orthorhombic perovskite sodium magnesium fluoride by DFT (PBEsol) -> formation energy from the elements -3.23 eV per atom; vs expt.: formation enthalpy = -1702 kJ/mol, or -3.527 eV/atom (powder, 298 K, precipitation calorimetry)
CsDyZnTe3 [Cmcm], on the r2SCAN+rVV10 structure by an optimally tuned hybrid (remark: 4f levels left out) -> theoretical Eg 2.61 eV; vs expt.: band gap = 2.12 eV (orthorhombic, approximate)
potassium ferrite [Pbca] by DFT (PBEsol) -> lattice constant a 5.517 Å, length of lattice vector b 11.076 Å, c 15.789 Å; vs expt.: a = 5.6, b = 11.26, c = 15.941 Å (320 K, neutron powder diffraction, on the paper's own axes)
lithium barium fluoride [Pm-3m] by revPBE -> formation energy from the elements -3.35 eV per atom
zirconium trisulfide [P2_1/m] by LAK -> lattice constant a 5.250 Å, length of lattice vector b 3.689 Å, c 9.231 Å, lattice angle β 97.15 deg; vs expt.: a = 5.12, b = 3.62, c = 8.98 Å (powder X-ray diffraction, on the paper's own axes)
diamond cubic silicon [Fd-3m] by OFR2 (remark: the same as without the splitting, since it has no polar mode) -> frequency of the highest optical mode at Γ with LO–TO splitting 514 cm⁻¹; vs expt.: zone-centre LO phonon = 520 cm⁻¹ (diamond, degenerate with TO, Raman)
PrLuSe3 [Cmcm], geometry: r2SCAN-rVV10 by HSE06 hybrid DFT (remark: 4f levels left out) -> theoretical Eg 1.03 eV; vs expt.: optical gap = 1.56 eV (at an unstated temperature, by diffuse reflectance)
SrSn2Se4 [Fdd2] by PBE0 (remark: it relaxed far from the starting structure) -> formation energy from the elements -0.93 eV per atom
barium zinc tungstate [Fm-3m] by HSE06 hybrid DFT -> high-frequency relative permittivity 4.31
chalcopyrite silver aluminum telluride by r2SCAN0 -> formation energy from the elements -0.56 eV per atom
scheelite calcium tungstate by B3LYP -> lattice constant a 5.308 Å, c 11.543 Å; vs expt.: a = 5.243, c = 11.376 Å (scheelite, single crystal, single-crystal X-ray diffraction)
zircon gadolinium vanadate by LAK -> V/N 14.1 Å³/atom; vs expt.: volume = 13.63 Å³/atom (diffraction)
NaInO2 [R-3m], on the r2SCAN structure by GLLB-SC -> theoretical Eg 4.48 eV; vs expt.: band gap = 3.9 eV (powder)
magnesium silicide [Fm-3m] by vdW-DF-cx -> formation energy from the elements -0.17 eV per atom; vs expt.: formation enthalpy = -67 kJ/mol
tetragonal thallium monosulfide [I4/mcm] by r2SCAN+rVV10 -> formation energy from the elements -0.33 eV per atom; vs expt.: formation enthalpy = -52.72 kJ/mol, or -0.2732 eV/atom (298 K)
wulfenite (lead molybdate) [I4_1/a] by r2SCAN meta-GGA -> elastic constant C33 98.6 GPa, elastic constant C44 26.8 GPa, elastic constant C66 39.6 GPa; vs expt.: C33 = 95.2 GPa (single crystal, 293 K), C44 = 26.7 GPa (single crystal), C66 = 33.7 GPa (single crystal)